DFT results

Calculations on Ta5NbIr4Pt2Al4Sb2 in Amm2 with r2SCAN yield a net magnetic moment of 0.00 μB per atom.
With r2SCAN, we obtain for Mn3SnC in Pm-3m a volume of 13.7 Å³ per atom.
Calculations on TlCo3S5 in P2_1/m with HSE06 yield a calculated least direct gap of 1.39 eV and a calculated band gap with spin-orbit coupling of 0.87 eV.
Calculations on RuIrSb2Te2 in P21 with r2SCAN yield a bulk modulus of 124 GPa.
With r2SCAN, we obtain for a (01-12)-oriented LaAuO2 surface in R-3m an ionization potential of 4.84 eV.
With r2SCAN+U, we obtain for InWO4 in P2/c a density of 8.39 g/cm³.
Calculations on the (01-12) surface of Hf2Hg2N in P-3m1 with r2SCAN yield a work function of 3.86 eV.
Calculations on a (10-11)-oriented BaPtO3 surface in P6_3/mmc with r2SCAN (remark: perhaps lowered by a distortion) yield a surface energy of 0.80 J/m².
With an estimate of Ce³⁺'s light (PBEsol ΔSCF and a learned potential's force constants), we obtain for Ba3Zn2(BO3)3F in Pnma (remark: in a strongly distorted host) an estimated Stokes shift of Ce³⁺ of 0.55 eV and an estimated width of each of Ce³⁺'s two emission bands at 300 K of 292 meV.
With r2SCAN, we obtain for NaLaTi2O6 in Pmn2_1 a volume of 11.5 Å³ per atom.
Calculations on VMnCo2 in Fm-3m with r2SCAN yield a root-mean-square Fermi velocity of 3.19 10⁵ m/s, a plasma frequency along a of 3.84 eV, a plasma frequency along b of 3.84 eV and a plasma frequency along c of 3.84 eV.
Calculations on Bi2ThO4I2 in I4/mmm with r2SCAN+rVV10 yield a formation energy of -2.12 eV per atom.
With revTPSS, we obtain for Zr3O in P6_222 a volume of 17.7 Å³ per atom. Experimentally, Zr3O (R-3c) has a volume of 17.83 Å³/atom (diffraction).
With r2SCAN, we obtain for LaF3 in P63/mmc (no spin) a formation energy of -4.51 eV per atom. Experimentally, LaF3 (P-3c1) has a formation enthalpy of -421 kcal/mol (298 K).
Calculations on a (104)-oriented VCo3Si6 surface in P-4c2 (spin-paired calculation) with r2SCAN yield a surface energy of 1.24 J/m².
Calculations on B2O3 in P6_3/m with GW (G₀W₀@r2SCAN) yield a calculated band gap of 10.27 eV. In the lab, B2O3 (amorphous) shows an optical gap of 7.2 eV (UV absorption edge).